{"compound": "Pt-Zr-Sn compound Pt2ZrSn", "space_group": "P63/mmc", "method": "DFT (r2SCAN)", "formation energy [eV atom⁻¹]": -0.93}
{"compound": "A15 Nb3Sb", "experimental value": "band gap 0 eV (a metal, no gap)", "method": "DFT (r2SCAN)", "calculated VBM–CBM gap [eV]": 0.00}
{"compound": "TlHgF", "space_group": "P4mm", "method": "optB86b-vdW", "calculated density [g/cm³]": 8.99, "decomposition energy (negative if stable) [meV per atom]": 124}
{"compound": "Li6SrPt2", "space_group": "P6/mmm", "method": "the learned potential PET-MAD, at its own relaxed structure and not DFT's", "mean atomic volume of the MLFF-optimized structure [Å³ per atom]": 17.60, "MLFF-predicted E_form after MLFF relaxation [eV atom⁻¹]": -0.357, "ML-potential decomposition energy (negative if stable, all structures relaxed with the same potential) [meV per atom]": 73}